Computed values

When HfTiO₄ (P2₁) is calculated with SevenNet-l3i5+D3(BJ) (machine-learned potential), the average volume per atom is 10 Å³ per atom.

We ran PET-MAD-S 1.6+D3(BJ) (machine-learned potential) on rock-salt NaBr (Fm3̄m) and found that its average volume per atom is 26 Å³ per atom. When NaBr (Fm-3m) is measured, the volume is 26.65 Å³/atom (305 K, diffraction).

When Ti₂RuCN₂ (Imm2) is calculated with r2SCAN, the average volume per atom is 10 Å³ per atom.

We ran PBE on HfTi₃O₈ (Immm) and found that its average volume per atom is 11 Å³ per atom.

When TaMoCN (P-6m2) is calculated with r2SCAN, the average volume per atom is 12 Å³ per atom.

When Pt₂Si (I4/mmm) is calculated with SevenNet-l3i5 (machine-learned potential) (remark: doubtful), the average volume per atom is 16 Å³ per atom. In the lab, it shows a volume of 15.49 Å³/atom (diffraction).

We ran MACE-MPA-0 (machine-learned potential) on CoFe₂O₄ (Fd3̄m) and found that its average volume per atom is 11 Å³ per atom.

When RuNiAl₂ (P4/mmm) is calculated with PET-OMat-S (machine-learned potential), the average volume per atom is 13 Å³ per atom.

When Mg₆ZnCdO₈ (Cm) is calculated with MACE-MPA-0 (machine-learned potential), the average volume per atom is 13 Å³ per atom.

We ran rev-vdW-DF2 on half-Heusler LiMgP (F-43m) and found that its average volume per atom is 18 Å³ per atom.

When In2GaAl2As5 (R3m) is calculated with PBEsol, the average volume per atom is 25 Å³ per atom.

We ran PBE on SnGe₂Si₅ (Pm) and found that its average volume per atom is 23 Å³ per atom.